{"formula": "Ba2CuO6Te", "sg": "I4/mmm, No. 139", "case": "+2% biaxial strain in the (110) plane", "xc": "DFT (PBEsol)", "lattice constant a [Å]": 5.661, "lattice constant c [Å]": 8.487, "density [g/cm³]": 6.865, "mean distance to the nearest neighbour [Å]": 2.127, "shortest distance from O to its first shell of neighbours [Å]": 1.929, "longest distance from O to its first shell of neighbours [Å]": 2.115}
{"formula": "H2PbAlO2F3", "sg": "P-1", "case": "-2.4% biaxial strain in the (001) plane", "xc": "DFT (PBE)", "lattice constant a [Å]": 4.927, "lattice constant b [Å]": 6.318, "lattice constant c [Å]": 7.037, "density [g/cm³]": 5.364, "mean distance to the nearest neighbour [Å]": 1.472, "shortest distance from O to its first shell of neighbours [Å]": 0.984, "observed": "H2PbAlO2F3 (P-1): a = 6.27, b = 6.821, c = 5.057 Å (X-ray diffraction, on the paper's own axes); unstrained H2PbAlO2F3 (artroeite, P-1): density 5.47 g/cm³ (single crystal, X-ray cell)"}
{"formula": "CoPd3", "sg": "P4/mmm, No. 123", "xc": "DFT (PBEsol)", "lattice constant a [Å]": 3.130, "lattice constant c [Å]": 5.651, "density [g/cm³]": 11.35, "mean distance to the nearest neighbour [Å]": 2.602, "shortest distance from Pd to its first shell of neighbours [Å]": 2.577, "longest distance from Pd to its first shell of neighbours [Å]": 3.130}
{"formula": "HfS2Se2Ti", "case": "sheet, +1.6% uniaxial strain along a shortest lattice vector", "xc": "DFT (PBE)", "lattice constant a [Å]": 3.658, "lattice constant b [Å]": 6.209, "mean distance to the nearest neighbour [Å]": 2.513, "height between the outermost atoms [Å]": 3.007, "shortest distance from Se to its first shell of neighbours [Å]": 2.563, "longest distance from Se to its first shell of neighbours [Å]": 2.696}
{"formula": "AlCu2InO4", "sg": "C2/m, No. 12", "case": "+0.8% uniaxial strain along [010]", "xc": "DFT-LDA", "lattice constant a [Å]": 11.39, "lattice constant b [Å]": 3.047, "lattice constant c [Å]": 5.367, "density [g/cm³]": 5.995, "mean distance to the nearest neighbour [Å]": 1.867, "shortest distance from O to its first shell of neighbours [Å]": 1.817}
{"formula": "GaAlNP", "sg": "R3m", "case": "at 2 GPa", "xc": "DFT (PBE)", "lattice constant a [Å]": 3.523, "lattice constant c [Å]": 17.46, "density [g/cm³]": 3.760, "mean distance to the nearest neighbour [Å]": 2.039, "shortest distance from Ga to its first shell of neighbours [Å]": 2.117, "longest distance from Ga to its first shell of neighbours [Å]": 2.340}
{"formula": "Bi2SnZn", "sg": "R3m, No. 160", "xc": "DFT (PBEsol)", "lattice constant a [Å]": 4.590, "lattice constant c [Å]": 22.11, "density [g/cm³]": 7.433, "mean distance to the nearest neighbour [Å]": 2.767}
{"formula": "ZrPCl", "sg": "P3m1", "xc": "PBE+D3(BJ)", "lattice constant a [Å]": 3.656, "lattice constant c [Å]": 5.899, "density [g/cm³]": 3.833, "mean distance to the nearest neighbour [Å]": 2.572, "shortest distance from Cl to its first shell of neighbours [Å]": 2.712, "longest distance from Cl to its first shell of neighbours [Å]": 2.712}
{"formula": "Sr5Fe2WO10", "sg": "I4/mmm", "xc": "PBE+U", "lattice constant a [Å]": 5.370, "lattice constant c [Å]": 18.38}
{"formula": "Pb3S2Se", "sg": "P2/m, No. 10", "xc": "DFT (PBEsol)", "lattice constant a [Å]": 7.302, "lattice constant b [Å]": 4.217, "lattice constant c [Å]": 10.33, "density [g/cm³]": 7.986, "mean distance to the nearest neighbour [Å]": 2.965, "β of the conventional cell [°]": 90.00}
{"formula": "Cl3In4N3", "sg": "Cm, No. 8", "case": "+0.5% biaxial strain in the (001) plane", "xc": "DFT (PBEsol)", "lattice constant a [Å]": 14.46, "lattice constant b [Å]": 3.801, "lattice constant c [Å]": 7.768, "density [g/cm³]": 4.882, "mean distance to the nearest neighbour [Å]": 2.218, "shortest distance from Cl to its first shell of neighbours [Å]": 2.428}
{"formula": "CoNiRuSi6", "sg": "P3m1, No. 156", "case": "-2.25% uniaxial strain along [0001]", "xc": "DFT (PBE)", "lattice constant a [Å]": 3.868, "lattice constant c [Å]": 9.475, "density [g/cm³]": 5.237, "mean distance to the nearest neighbour [Å]": 2.327, "shortest distance from Ru to its first shell of neighbours [Å]": 2.395, "longest distance from Ru to its first shell of neighbours [Å]": 2.485}